With HSE06, we obtain for Pb₂Cd₄Se₃Te₃ (No. 8) a calculated band-gap energy of 1.45 eV.
With HSE06, we obtain for AlB2-type HfB₂ (+2% [11̄00] uniaxial strain) a calculated band-gap energy of 0.00 eV. When unstrained HfB2 (P6/mmm) is measured, the band gap is 0 eV (a metal, no gap).
Calculations on ZnFe₂Se₄ (No. 12) with vdW-DF2 yield a calculated band-gap energy of 0.00 eV.
Calculations on akimotoite (MgSiO₃) (-1.5% isotropic strain within the (112̄0) plane) with TASK yield an E_onset (α = 10 μm⁻¹) of 9.810 eV, an optical reflectance for 589 nm light of 5.438 %, a refractive index at a wavelength of 589 nm of 1.608, an extinction coefficient k at 589 nm of 0.000, a refractive index at a wavelength of 193 nm of 1.697 and an extinction coefficient k at 193 nm of 0.000. As measured, unstrained MgSiO3 (enstatite) has a refractive index of 1.66 (at 589 nm, single listed value).
Calculations on Nb₃Te₂ (No. 139) (+1.5% [110] uniaxial strain) with r2SCAN+D3(BJ) yield an a-axis length of 3.510 Å, a lattice parameter c of 18.16 Å, a ρ of 7.927 g/cm3, a ⟨dNN⟩ of 2.866 Å, a shortest Nb–neighbor distance in the first coordination shell of 2.862 Å and a distance from Nb to its farthest first-shell neighbor of 3.015 Å.
With HSE06, we obtain for MgHgGe₂P₄ (No. 82) (-2.4% [001] uniaxial strain) a cell volume per atom of 21.9 Å^3/atom.
With TM, we obtain for Na₂MnTeO₆ (No. 146) (magnetic moments reversed on every other (101̄1) plane) a magnetization M of 0.00 Bohr magnetons per atom.
Calculations on SnSi₅N₈ (No. 6) with GFN1-xTB (tight binding) yield a polycrystalline P-wave velocity of 8.023 km/s, a vt (polycrystal) of 4.393 km/s and a θD from elastic constants of 644.9 K.
With LDA, we obtain for AuIn₃P₂Te₂ (No. 115) an elastic stiffness c44 of 26.79 GPa, a VRH Poisson's ratio of 0.358, a polycrystalline P-wave velocity of 3.774 km/s, a vt (polycrystal) of 1.774 km/s and a θD from elastic constants of 194.8 K.
With HSE06, we obtain for Cs₂TlCl₅ (No. 107) an E_form of -1.47 eV atom⁻¹.
Calculations on Ru2RhNi2Ga5 (R-3m) (-0.5% uniaxial strain along [0001]) with rSCAN yield a DOS near EF (about ±0.2 eV) of 0.387 states/eV per atom.
With PBEsol, we obtain for La₃Ni₂Sn₇ (No. 65) (-2.4% [010] uniaxial strain) a calculated band-gap energy of 0.00 eV.
Calculations on NiNbGe₂ (No. 129) (FM) with PBEsol yield an E_form of -0.45 eV atom⁻¹.
With PBEsol, we obtain for CsMnBr3 (P63/mmc) (-2% biaxial strain in the (0001) plane) (remark: not the ground state) an a-axis length of 7.393 Å, a lattice parameter c of 6.440 Å, a ρ of 4.657 g/cm3, a ⟨dNN⟩ of 2.858 Å, a shortest Mn–neighbor distance in the first coordination shell of 2.648 Å and a distance from Mn to its farthest first-shell neighbor of 2.648 Å. Measurements on unstrained CsMnBr3 (CsNiCl3 type, P63/mmc) find a density of 4.3 g/cm³ (298 K, pycnometry). Measurements on unstrained CsMnBr3 (P63/mmc) find a = 7.618, c = 6.519 Å (powder X-ray diffraction).
With r²SCAN, we obtain for MoCu₅ (No. 65) a ρ of 9.298 g/cm3, a ⟨dNN⟩ of 2.499 Å, an a-axis length of 4.244 Å, a cell length b of 8.205 Å, a lattice parameter c of 4.243 Å and an avg. NN distance at the Cu site (12 neighbors) of 2.637 Å.
With PBEsol, we obtain for ScCoBC (No. 6) (Pm ordering, 100% unlike pairs) an E_form of -0.39 eV atom⁻¹.
With HSE06, we obtain for MoW2Se3Te3 (P3m1) (at 4 GPa) a calculated band-gap energy of 0.00 eV.
With r²SCAN, we obtain for SnSb₂O₆ (No. 15) (-2.4% isotropic strain within the (001) plane) an out-of-plane strain normal to (001) of 1.788 %.
With HSE06, we obtain for SiC (P3m1) (+2.25% shear strain between [11-20] and [0001]) a ⟨dNN⟩ of 1.874 Å, a shortest C–neighbor distance in the first coordination shell of 1.873 Å and a distance from C to its farthest first-shell neighbor of 1.889 Å.
With EAM (force field), we obtain for MoPt₃ (No. 166) a cell volume per atom of 15.2 Å^3/atom.
Calculations on Mn₂FePdNi₂ (No. 156) with LDA yield a magnetization M of 1.85 Bohr magnetons per atom.
With SOGGA, we obtain for BaVNiAs₂ (No. 119) (uud state) a DOS near EF (about ±0.4 eV) of 0.584 states/eV per atom, a spin polarization P close to the Fermi level of 13.14 %, a highest spin magnetic moment among all atomic sites of 1.113 μB and a relative energy (FM start = 0) of 4.588 meV per V atom.
Calculations on Sr3Ga2S6 (I4/mmm) with r²SCAN yield a ρ of 3.747 g/cm3, a ⟨dNN⟩ of 2.517 Å, an a-axis length of 4.673 Å, a lattice parameter c of 24.13 Å and an average S-site bond length (first coordination sphere) of 2.390 Å.
With PBEsol, we obtain for TiIr₂Ni (No. 119) a cell volume per atom of 13.3 Å^3/atom.
Calculations on 1T-TaS₂ with BEEF-vdW yield an elastic stiffness c13 of 4.43 GPa, an elastic stiffness c33 of 21.67 GPa, an elastic stiffness c44 of 5.08 GPa and a VRH Poisson's ratio of 0.225.
Calculations on Cr₄RuIr₄ (No. 44) with PBEsol (remark: doubtful: the average over energy may be far from the value at the Fermi level itself, and can even change the other way) yield a DOS near EF (about ±0.2 eV) of 1.155 states/eV per atom.
With HSE06, we obtain for Ag₃Al₅ (No. 8) (-2% isotropic strain within the (001) plane) a DOS near EF (about ±0.2 eV) of 0.201 states/eV per atom, a ΔE vs. the undeformed cell of 6.049 meV per atom and an average in-plane normal stress (+ tensile, − compressive) of -3.286 GPa.
Calculations on a two-dimensional (2D) nanosheet of Zr₂S₃Se with r²SCAN yield a hole effective mass (harmonic mean over directions) of 0.254 mₑ.
Calculations on Sr₂ZrHfO₆ (No. 12) with PBEsol (remark: doubtful) yield a hole effective mass (harmonic mean over directions) of 2.287 mₑ.
With HSE06, we obtain for GeSiO₃ (No. 221) an E_form of -1.73 eV atom⁻¹.
Calculations on Lu₃RhO (No. 167) with PET-OMat-S (machine-learned potential) yield a lowest optical phonon frequency at Γ (imaginary shown as negative) of 29.90 cm-1.
With r²SCAN, we obtain for rutile WO₂ a DOS near EF (about ±0.2 eV) of 0.296 states/eV per atom.